{"compound": "MoNi2Si2", "space_group": "I4/mmm", "method": "r2SCAN", "remark": "the magnetic order is undecided", "magnetic moment [μB per atom]": 0.2}
{"compound": "AsSeS", "space_group": "C2/m", "method": "optB86b-vdW", "density [g/cm³]": 4.59, "energy above competing phases [meV/atom]": 78}
{"compound": "Zn₂SiO₄-III", "space_group": "Pnma", "method": "r2SCAN", "shear modulus [GPa]": 38, "Young's modulus [GPa]": 100}
{"compound": "BaInNb₂N₅", "space_group": "Pnma", "method": "r²SCAN+rVV10", "formation energy [eV per atom]": -1.0}
{"compound": "BiNbSb₂Te₆", "space_group": "P312", "method": "r²SCAN+rVV10", "volume [Å³ per atom]": 32}
{"compound": "cubic LaAlO₃", "space_group": "Pm3̄m", "experimental value": "LaAlO3 (R-3c): bulk modulus 195.8 GPa (average of Carpenter et al.'s measured elastic constants)", "method": "r2SCAN", "bulk modulus [GPa]": 212}
{"compound": "L12 CoNi3", "space_group": "Pm-3m", "system": "double counting: fixed, bands: r2scan, kelvin: 600", "method": "r²SCAN+DMFT at 600 K with a fixed double counting, paramagnetic", "paramagnet's gap by DMFT [eV]": 0.0, "paramagnet's largest lasting local moment along one axis by DMFT [μB]": 0.97}
{"compound": "La₂FeNiSi₂", "space_group": "P4̄m2", "method": "r2SCAN", "largest atomic moment [μB]": 2.22, "magnetisation [T]": 0.00, "size of the spin polarisation at Fermi level [%]": 0.00, "lead of parallel spins over the best other order [meV per magnetic atom]": -125}
{"compound": "Si₂Sb₃", "space_group": "Cmce", "method": "r²SCAN+rVV10", "density [g/cm³]": 5.01, "energy above competing phases [meV/atom]": 53, "cohesive energy [eV/atom]": 3.55, "states at Fermi level [per eV per atom]": 0.03}
{"compound": "Sr₂LuMn₂FeO₉", "space_group": "P2₁/c", "method": "r²SCAN+U", "bulk modulus [GPa]": 182}
{"compound": "Nd4Ru2O9", "space_group": "P-4", "method": "r2SCAN", "remark": "4f levels left out", "theoretical band gap [eV]": 0.6}
{"compound": "Zn₃InBi₃", "space_group": "P3", "method": "r²SCAN+rVV10", "volume [Å³ per atom]": 27}
{"compound": "TbTiTaN₄", "space_group": "Pbca", "method": "r²SCAN+rVV10", "volume [Å³ per atom]": 11}
{"compound": "ZnRh₂SnO₆", "space_group": "Cm", "system": "NM calculation", "method": "r²SCAN+rVV10", "density [g/cm³]": 7.14, "cohesive energy [eV/atom]": 4.74}
{"compound": "RbKAuBi", "space_group": "Pnma", "method": "r²SCAN+rVV10", "density [g/cm³]": 6.07, "energy above competing phases [meV/atom]": -1, "cohesive energy [eV/atom]": 2.50}
{"compound": "NbV₂O₆", "space_group": "P1", "method": "r²SCAN+U", "bulk modulus [GPa]": 150}